{"compound": "TiCrAlC (11-20) surface", "space_group": "P-6m2", "system": "7.3 Å thick layer", "method": "r²SCAN+rVV10", "net magnetic moment [μB per atom]": 0.45}
{"compound": "CrIn2Se4", "space_group": "Imma", "method": "hybrid DFT (HSE06)", "net magnetic moment [μB per atom]": 0.52}
{"compound": "CsCl-type GdCu (110) surface", "system": "9.7 Å thick layer", "method": "DFT (r2SCAN)", "net magnetic moment [μB per atom]": 3.78}
{"compound": "Mg2Sc2MnS6", "system": "film with its surfaces parallel to the (110) planes, roughly 10 angstroms thick, using the ordered phase's crystallographic axes", "method": "DFT (r2SCAN)", "net magnetic moment [μB per atom]": 0.45}
{"compound": "VSnS4", "space_group": "Pmn21", "system": "isolated sheet, 2 ML", "method": "HSE06+D3(BJ)", "net magnetic moment [μB per atom]": 0.17}
{"compound": "FeNi6 (10-11) surface", "space_group": "R-3", "system": "4.1 Å thick layer", "method": "r²SCAN+SOC", "net magnetic moment [μB per atom]": 1.10}
{"compound": "SrAgVTe3", "space_group": "P21/m", "method": "mBEEF", "net magnetic moment [μB per atom]": 0.34}
{"compound": "SrCuCl4", "space_group": "I4/mcm", "method": "hybrid DFT (HSE06)", "net magnetic moment [μB per atom]": 0.17}
{"compound": "VFe2Pt2", "system": "(001) film, about 8 Å thick ({110} on the underlying tetragonal axes), with Ir for the outermost Pt", "method": "DFT (r2SCAN)", "remark": "doubtful", "net magnetic moment [μB per atom]": 1.05}
{"compound": "CrMo3C2N2 (11-20) surface", "space_group": "P3m1", "system": "7.0 Å thick layer", "method": "r²SCAN+rVV10", "remark": "doubtful", "net magnetic moment [μB per atom]": 0.15}
{"compound": "TiMoAl4", "space_group": "Imma", "method": "hybrid DFT (HSE06)", "net magnetic moment [μB per atom]": 0.09}
{"compound": "Fe4Pt5Ni4", "space_group": "I4/m", "system": "(101) surface, 10.3 Å film", "method": "DFT (r2SCAN)", "net magnetic moment [μB per atom]": 1.41}
{"compound": "V3Ru2Fe2", "space_group": "R-3m", "method": "DFT (r2SCAN)", "remark": "doubtful", "net magnetic moment [μB per atom]": 0.40}
{"compound": "TiMnIrSn (110) surface", "space_group": "F-43m", "system": "8.7 Å thick layer", "method": "DFT-PBEsol", "net magnetic moment [μB per atom]": 0.41}
{"compound": "MgNbCo2", "system": "film with its surfaces parallel to the (110) planes, ~11 Å thick", "method": "DFT-PBEsol", "net magnetic moment [μB per atom]": 0.00}
{"compound": "CeAgAs2", "space_group": "P4/nmm", "method": "DFT-PBEsol", "net magnetic moment [μB per atom]": 0.07, "measured": "CeAgAs2 (orthorhombic ordered variant of HfCuSi2 type, Pbcm): saturation moment per atom 0.3 μB (single crystal, in a saturating field, 2 K, isothermal magnetisation)"}
{"compound": "Co2Cu5 (100) surface", "space_group": "Immm", "system": "6.1 Å thick layer", "method": "DFT (LDA)", "net magnetic moment [μB per atom]": 0.45}
{"compound": "Fe4CoPt2Ni", "space_group": "P4mm", "system": "(110) surface, 7.5 Å film", "method": "hybrid DFT (HSE06)", "net magnetic moment [μB per atom]": 2.06}
{"compound": "MnFe3PtNi3", "space_group": "Cm", "method": "HISS", "remark": "not the ground state", "net magnetic moment [μB per atom]": 2.06}
{"compound": "CoNiCu2", "space_group": "R3m", "system": "(11-20) surface, 3.7 Å film", "method": "HISS", "net magnetic moment [μB per atom]": 0.78}
{"compound": "SrCuNiF6 (100) surface", "space_group": "C2", "system": "5.4 Å thick layer", "method": "HLE16", "net magnetic moment [μB per atom]": 0.33}
{"compound": "CoPt4Ni4 (100) surface", "space_group": "I4/mmm", "system": "7.9 Å thick layer", "method": "hybrid DFT (HSE06)", "net magnetic moment [μB per atom]": 0.91}
{"compound": "Fe2Ru3Co4Ni", "space_group": "Pm", "method": "DFT-PBEsol", "net magnetic moment [μB per atom]": 0.99}
{"compound": "MgMn2F6", "space_group": "R-3", "system": "(0001) surface, 15.2 Å film", "method": "DFT (r2SCAN)", "net magnetic moment [μB per atom]": 1.11}